{"formula": "MoKF4", "sg": "Cmcm", "xc": "DFT (r2SCAN)", "formation energy [eV per atom]": -2.8}
{"formula": "Cs3Sb (caesium antimonide)", "sg": "Pm-3m", "xc": "r²SCAN+rVV10", "formation energy [eV per atom]": -0.3}
{"formula": "CoCrB8", "sg": "P2/m", "xc": "DFT (r2SCAN)", "formation energy [eV per atom]": -0.2}
{"formula": "MgGaSbTe", "sg": "R3m", "xc": "r²SCAN+rVV10", "formation energy [eV per atom]": -0.5}
{"formula": "CoKSi2O6", "sg": "C2", "xc": "DFT (r2SCAN)", "formation energy [eV per atom]": -2.4}
{"formula": "Co3GdB", "sg": "Pm-3m", "xc": "DFT (r2SCAN)", "formation energy [eV per atom]": -0.1}
{"formula": "InRhS3", "sg": "R-3", "xc": "r²SCANh", "formation energy [eV per atom]": -0.7}
{"formula": "Pd5Ca", "sg": "P6/mmm", "xc": "DFT (PBE)", "formation energy [eV per atom]": -0.4}
{"formula": "SnCu2Tl2Se4", "sg": "Fmm2", "xc": "r²SCAN+rVV10", "formation energy [eV per atom]": -0.4}
{"formula": "Al2Be9As8", "sg": "P-4", "xc": "DFT (r2SCAN)", "formation energy [eV per atom]": -0.2}
{"formula": "MnNiF4", "sg": "C2/c", "xc": "r²SCAN+U", "formation energy [eV per atom]": -2.5}
{"formula": "PON (phosphoryl nitride)", "sg": "P32", "xc": "DFT (r2SCAN)", "formation energy [eV per atom]": -1.3, "experiment": "PON (alloy, I-42d): formation enthalpy -371.7 kJ/mol (298 K, high-temperature solution calorimetry in sodium molybdate melt)"}
{"formula": "PdPtF6", "sg": "R-3", "xc": "DFT (r2SCAN)", "formation energy [eV per atom]": -1.5}
{"formula": "MgGa2GeN4", "sg": "I-42m", "xc": "DFT (r2SCAN)", "formation energy [eV per atom]": -0.7}
{"formula": "PaXeF7", "sg": "P1", "xc": "r²SCAN+D4", "formation energy [eV per atom]": -2.8}
{"formula": "MnV2O7", "sg": "Cmmm", "xc": "r²SCAN+U", "formation energy [eV per atom]": -2.1}
{"formula": "Be2AgBS4", "sg": "I-42m", "xc": "HSEsol", "formation energy [eV per atom]": -0.8}
{"formula": "Rh2TaIn", "sg": "Fm-3m", "xc": "DFT (r2SCAN)", "formation energy [eV per atom]": -0.5}
{"formula": "Nb2NaO4", "sg": "P-6m2", "xc": "DFT (r2SCAN)", "formation energy [eV per atom]": -2.6}
{"formula": "LiBF4 (lithium fluoroborate)", "sg": "I41/a", "xc": "hybrid DFT (HSE06)", "formation energy [eV per atom]": -3.1, "experiment": "LiBF4 (P3121): formation enthalpy -1843 kJ/mol (298.15 K, National Bureau of Standards critical evaluation of thermochemical measurements)"}
{"formula": "ordered HfSe0.5S1.5", "sg": "P3m1", "xc": "DFT (LDA)", "formation energy [eV per atom]": -1.5}
{"formula": "Ru2LaCsO7", "sg": "P4/mmm", "xc": "DFT (PBEsol)", "formation energy [eV per atom]": -1.7}
{"formula": "H30Si14C6O25", "sg": "P1", "xc": "r²SCAN+rVV10", "formation energy [eV per atom]": -1.6}
{"formula": "YAuCd", "sg": "P-62m", "xc": "DFT (r2SCAN)", "formation energy [eV per atom]": -0.7}